First-principles data

Crystal, Space group, Case, Functional, Remark, Result, experiment
elemental iron (Fe), "I4/mmm, tetragonal", +3.38% shear strain between [110] and [001], DFT-r2SCAN, -, theoretical energy gap 0.00 eV, "unstrained Fe (phase not stated): band gap 0 eV (a metal, no gap)"
cubic niobium(IV) carbide, -, -, DFT-r2SCAN, -, volume 11.2 Å³/atom, volume 11.16 Å³/atom (diffraction)
tungsten telluride (WTe₂), -, "sheet, +4% uniaxial strain in its plane, at right angles to a shortest lattice vector", MS2, -, density of states within about 0.2 eV of the Fermi energy 0.227 states/eV per atom, -
tetragonal perovskite potassium niobium oxide, -, "-2.4% biaxial strain in the (001) plane, other dimensions held", HSE06@PBE, -, theoretical energy gap 3.63 eV, -
HgCdSSe, "R3m, rhombohedral", +2.4% uniaxial strain along [0001], DFT (LDA), -, theoretical energy gap 0.00 eV, -
Ge₂ZrTiO₆, "I4mm, tetragonal", -, DFT-PBEsol, -, average electron effective mass 0.43 m₀, -
CuGaW2O8, P2, -1.5% biaxial strain in the (001) plane, DFT-PBE, -, maximum distance from O to its first-shell neighbors 2.187 Å; (001) out-of-plane strain 1.232 %, -
AgCu2Al3O6, C2/m, -1% biaxial strain in the (001) plane, DFT-PBEsol, -, maximum distance from Al to its first-shell neighbors 1.956 Å; (001) out-of-plane strain 1.121 %, -
monoclinic indium digermanate, -, "+2% uniaxial strain along [010], other dimensions held", HSE06@PBE, -, theoretical minimum direct band gap 3.573 eV, unstrained In2Ge2O7 (C2/m): band gap 4.43 eV
Zn₂PBr, -, "sheet, -0.75% uniaxial strain along a shortest lattice vector", PBEsol+D3, doubtful, electron affinity 3.80 eV, -
β-hafnium chloronitride, -, +1.6% biaxial strain in the (0001) plane, PBE+D3(BJ), -, E(ε) − E(0) 6.587 meV/atom; direction-averaged in-plane stress σip (positive for tension) 3.773 GPa, -
GaIn₂Sb₃, "Cc, monoclinic", +1% biaxial strain in the (010) plane, DFT-r2SCAN, -, volume 33.4 Å³/atom, -
matlockite-type SrFBr, -, -3% uniaxial strain along [110], PBE+D3(BJ), -, theoretical energy gap 5.00 eV, -
Ge₈SSe₃Te₄, "Pm, monoclinic", +0.8% uniaxial strain along [010], rev-vdW-DF2, -, length of lattice vector a 8.712 Å; b-axis lattice constant 4.086 Å; unit-cell edge length c 11.61 Å; crystal density 5.465 g/cc; average nearest-neighbor distance 2.628 Å; min. S–1NN distance 2.415 Å, -
ZrHf₃O₈, "P1̄, triclinic", -, WC, doubtful: it includes the strain energy of another functional's geometry, ΔEf -3.52 eV/atom, -
ScY₂BN₄, "I4/mmm, tetragonal", -, DFT-PBE, doubtful, density of states within about 0.2 eV of the Fermi energy 0.133 states/eV per atom, -
Tl₂MoKF₆, "Fm3̄m, cubic", -, LAK, -, magnetic moment per atom 0.30 Bohr magnetons per atom, -
strontium titanium oxide (SrTiO₃), "R3m, rhombohedral", on the lattice of BaTiO3, BLYP, -, theoretical energy gap 2.74 eV, "unstrained SrTiO3 (perovskite, Pm-3m): band gap 3.3 eV"
MoPtTe₄, "P3̄m1, trigonal", -, rev-vdW-DF2, -, crystal density 8.673 g/cc; average nearest-neighbor distance 2.729 Å; length of lattice vector a 3.881 Å; unit-cell edge length c 11.76 Å; mean bond length between the Te site and its 3 nearest neighbours 2.729 Å, -
Hf₃N₂O₃, "Cmcm, orthorhombic", -, DFT-PBE, -, theoretical minimum direct band gap 3.434 eV, -
GeSnSeTe, P-6m2, -, rev-vdW-DF2, -, volume 33.9 Å³/atom, -
La2AuAgAl6, P4mm, -, DFT-PBEsol, -, ΔEf -0.56 eV/atom, -
Al₂PBi, "R3m, rhombohedral", -, PET-OMat-S (machine-learned potential), -, volume 26.6 Å³/atom, -
NbFeLiO₄, "Imma, orthorhombic", +1.2% uniaxial strain along [100], DFT (LDA), -, length of lattice vector a 5.876 Å; b-axis lattice constant 6.076 Å; unit-cell edge length c 8.426 Å; crystal density 4.851 g/cc; average nearest-neighbor distance 1.981 Å; min. Li–1NN distance 1.977 Å, -